First-principles data

Formula, Symmetry, Case, Method, Remark, Volume [Å³/atom], measured
Hg2ZnSSe2, Cmc21, -, DFT-PBEsol, -, 25, -
Pt4PdV, C2/m, -, DFT-PBEsol, -, 15, -
W2TiTa, Pmma, 4 + 4 superlattice, DFT-PBEsol, -, 16, -
KNN (KNaNb2O6), P4/mmm, 1 + 1 superlattice, DFT-HSE06, -, 12, -
Li2Lu2Pd2SiGe, R3m, 1 + 1 superlattice, SevenNet-0 (machine-learned potential), -, 16, -
W3Ge, Pm-3n, -, DFT-PBEsol, -, 15, -
GaAlSc2N4, Pm, 3 + 3 superlattice, DFT-PBEsol, -, 12, -
CsKNbVN4, F-43m, 1 + 1 superlattice, DFT-HSE06, -, 19, -
MoPt2-type Pt2V, -, -, PET-MAD-S 1.6 (machine-learned potential), -, 14, volume 14.39 Å³/atom (diffraction)
VTiB2, Pmc21, 2 + 2 superlattice, DFT-PBEsol, -, 10, -
InAuHf, F-43m, -, HSE12, -, 22, -
MoCrP2, P-6m2, 2 + 2 superlattice, r2SCAN-L, -, 14, -
TiWTa2, P4/mmm, -, MS-B86bl, -, 17, -
diiron carbide (Fe2C), Pnnm, -, DFT-HSE06, doubtful, 10, -
Ti2Rh, I4/mmm, -, PET-MAD-S 1.6 (machine-learned potential), -, 15, -
In2AsP, P4/mmm, 1 + 1 superlattice, DFT-PBEsol, -, 22, -
Sr2Ag2PBi, P3m1, -, OFR2, -, 26, -
Rh4La2Si4ON, P4/mmm, 1 + 1 superlattice, DFT-PBEsol, -, 16, -
Ba2Sr2SbBiO, Cm, 2 + 2 superlattice, DFT-PBEsol, -, 33, -
GaAu3Ca, I4mm, -, DFT-r2SCAN, -, 21, "GaAu3Ca (Pa-3): volume 18.77 Å³/atom (273 K, diffraction)"
Pd4La2Sb2AsP, P-4m2, 1 + 1 superlattice, DFT-PBEsol, -, 20, -
Nb3Ti3Si2, P21/m, 2 + 2 superlattice, PET-MAD-S 1.6 (machine-learned potential), -, 16, -
BiYO4, C2/c, -, DFT-r2SCAN, -, 13, -
LaCoNi, Imma, -, PET-OMat-S (machine-learned potential), -, 19, -